compound	symmetry	case	theory	remark	result	measured
B2 cobalt monoaluminide	-	-	r²SCAN+SOC	-	density of states within about 0.4 eV of the Fermi level 0.462 states/eV per atom	-
Fe$_{8}$Co	I4/mmm	neutral V$_\text{Fe}$ (next to 8 Fe), 27-atom simulation cell	GAM	-	density of states within about 0.4 eV of the Fermi level 0.758 states/eV per atom; spin polarisation near the Fermi level -65.65 %; net spin moment of the cell 67.55 μB; largest spin moment on one atom 2.865 μB	-
CsIn3	F222	Pb substituting for In (6-fold site), 1 in 18	TM	-	theoretical gap between filled and empty levels 0.000 eV	-
La$_{3}$InO$_{6}$	Cmc2$_{1}$	Pb$_\text{In}$, 1 out of 4	LDA	-	net spin moment of the cell 1 μB; largest spin moment on one atom 0.222 μB	-
Mg$_{14}$MnBi	P$\bar{6}$m2	neutral Mn$_\text{Mg}$ (next to 10 Mg and 2 Mn), 32-atom simulation cell, with respect to the elemental phases	r²SCAN+rVV10	doubtful: it includes the strain energy of another functional's geometry	formation energy 0.30 eV	-
CsRbCd$_{2}$P$_{2}$	P$\bar{3}$m1	neutral Cs$_\text{Rb}$, 24-atom simulation cell	r²SCAN+D4	-	theoretical widest gap near the Fermi level 0.729 eV; theoretical gap between filled and empty levels 0.729 eV	-
HfNiGe (110) surface	F$\bar{4}$3m	slab thickness = 10.2 Å	vdW-DF3-opt2	-	work function 4.39 eV	-
YPdAs	P4/nmm	-	HSE06	-	density of states within about 0.4 eV of the Fermi level 0.059 states/eV per atom	-
Cu$_{3}$PSe$_{4}$ (copper selenophosphate)	P$\bar{4}$3m	I$_\text{Se}$, 1 out of 16	rVV10	-	density of states within about 0.4 eV of the Fermi level 0.403 states/eV per atom	-
CaRh$_{2}$Al$_{2}$ (100) surface	P4/nmm	slab thickness = 8.5 Å	LDA	-	work function 3.84 eV	-
Pb5SSe3Te	Cm	-	PET-OMAD-S (machine-learned potential)	-	lowest optical phonon at the zone centre (negative if imaginary) 31.08 cm⁻¹	-
CuS$_{2}$ (copper disulphide)	R$\bar{3}$m	(11$\bar{2}$0) surface plane, slab thickness = 12.7 Å	PBEsol	-	theoretical band gap 0.00 eV	bulk CuS2 (Pa-3): band gap 0 eV (a metal, no gap)
ordered ZnSe$_{0.25}$Te$_{0.75}$	P3m1	-	HSE06	-	theoretical widest gap near the Fermi level 1.606 eV; theoretical gap between filled and empty levels 1.606 eV	-
ScZrSi (100) surface	P4/nmm	slab thickness = 16.0 Å	PBEsol	-	density of states within about 0.2 eV of the Fermi level 0.979 states/eV per atom	-
HfZrPt$_{12}$Ag$_{2}$	I4/mmm	-	SCAN+rVV10	doubtful: it includes the strain energy of another functional's geometry	energy of mixing from HfPt6Ag and ZrPt6Ag in the Cmmm structure 0.251 meV/atom	-
ordered NbAs$_{0.375}$P$_{0.625}$	Pmm2	-	PET-MAD-S 1.6 (machine-learned potential)	-	shear modulus (Hill average) 95.45 GPa; Young's modulus (Hill average) 240.1 GPa; Poisson's ratio (Hill average) 0.258	-
PbCdSn$_{2}$S$_{4}$	Pm	-	rVV10	without LO-TO splitting	highest zone-center phonon frequency 266 cm⁻¹	-
Hf2S	P63/mmc	Sb substituting for Hf, 1 in 16	LDA	-	density of states within about 0.4 eV of the Fermi level 0.518 states/eV per atom	-
W$_{5}$Mo (110) surface	P4/mmm	slab thickness = 6.7 Å	HSE06	doubtful: it includes the strain energy of another functional's geometry	surface energy 3.81 J/m²	-
Be4Zn3CdS2Te6	Fmm2	-	MACE-MPA-0 (machine-learned potential)	-	formation energy -0.47 eV per atom	-
PdNiIn2	Fm-3m	-	PBEsol	-	density of states within about 0.2 eV of the Fermi level 0.394 states/eV per atom; mean Fermi velocity 8.801 10⁵ m/s; shear modulus (Hill average) 33.94 GPa; Young's modulus (Hill average) 94.09 GPa; elastic constant C11 157.5 GPa; elastic constant C12 127.5 GPa	-
cotunnite-type calcium dihydride	-	neutral He$_\text{i}$, supercell of 24 atoms, under calcium-rich conditions	MACE-MPA-0 (machine-learned potential)	-	formation energy 0.31 eV	-
Ti$_{2}$W$_{7}$	P$\bar{3}$m1	vanadium dopant on a tungsten site (next to 4 Ti and 10 W), 1 out of 28	PET-OMat-S (machine-learned potential)	-	substitution energy 0.19 eV	-
Cd$_{2}$Hg$_{5}$Te$_{7}$	I$\bar{4}$m2	Zn$_\text{Hg}$ (site 1 of 3), 1 out of 10	PET-MAD-S 1.6 (machine-learned potential)	-	substitution energy -0.73 eV	-
SnGeSSe$_{3}$	P2$_{1}$/m	Br$_\text{S}$, 1 out of 4	r²SCAN+D3(BJ)	doubtful	lattice constant c 12.71 Å	-
YNb$_{2}$Pd$_{9}$	P4/mmm	neutral Nb$_\text{Pd}$ (site 3 of 4), 24-atom simulation cell	AM05	-	density of states within about 0.4 eV of the Fermi level 0.533 states/eV per atom	-
CsTl$_{4}$I$_{5}$ (100) surface	Immm	slab thickness = 9.9 Å	PBEsol	-	surface energy 0.13 J/m²	-
Al2AsSb	Fdd2	-	PBEsol	doubtful	mean electron effective mass 0.32 electron masses	-
Cd$_{8}$Se$_{3}$STe$_{4}$	Pm	-	MS1	-	mean electron effective mass 0.08 electron masses	-
In2AlNP2	Imm2	(010) surface, 9.8 Å film	HISS	-	theoretical smallest direct gap 1.112 eV	-
TaReS$_{4}$	P$\bar{1}$	-	r²SCAN+D3(BJ)	-	density of states within about 0.4 eV of the Fermi level 0.285 states/eV per atom	-
ordered HgSe$_{0.2}$Te$_{0.8}$	Cm	-	PBEsol	doubtful: it relaxed to a cell whose proportions differ from the given one's by over 8%	shear modulus (Hill average) 13.11 GPa; Young's modulus (Hill average) 35.71 GPa; elastic constant C11 67.10 GPa; elastic constant C12 33.47 GPa; elastic constant C13 29.36 GPa; elastic constant C33 70.68 GPa	-